Computed values

crystal & symmetry & lab value & theory & K0 [GPa] \\
\hline
Ni2Be3Al & P6/mmm & - & r2SCAN & 159 \\
MgZrIr2 & Fm-3m & - & r2SCAN & 194 \\
EuRhSi3 & I4mm & - & r2SCAN & 114 \\
La2Ir2Zn & C2/c & - & r2SCAN & 99 \\
EuZnBiSb & I4/mmm & - & r2SCAN & 42 \\
CuTiO3 & P4/nmm & - & r²SCAN+rVV10 & 136 \\
KPbBi & P6_3mc & - & r²SCAN+rVV10 & 21 \\
Cs2Mn3Ag14 & R-3m & - & r2SCAN & 57 \\
RbAlGe2O6 & C2/m & - & r²SCAN+rVV10 & 79 \\
UO2Cl & Cmcm & - & r²SCAN+rVV10 & 53 \\
Ni7Be3Zn2 & P4/mmm & - & r2SCAN & 193 \\
CaGaSn & P6_3/mmc & - & r2SCAN & 47 \\
In2Se3 & R3m & bulk modulus 40 GPa (3-layer polytype, powder, synchrotron XRD in diamond anvil cell) & r²SCAN+rVV10 & 35 \\
Sc2NiGa8 & P4/mmm & - & r2SCAN & 93 \\
YPtGa4 & Cmcm & - & r2SCAN & 101 \\
CaCo2SiAs & P4/mmm & - & r2SCAN & 98 \\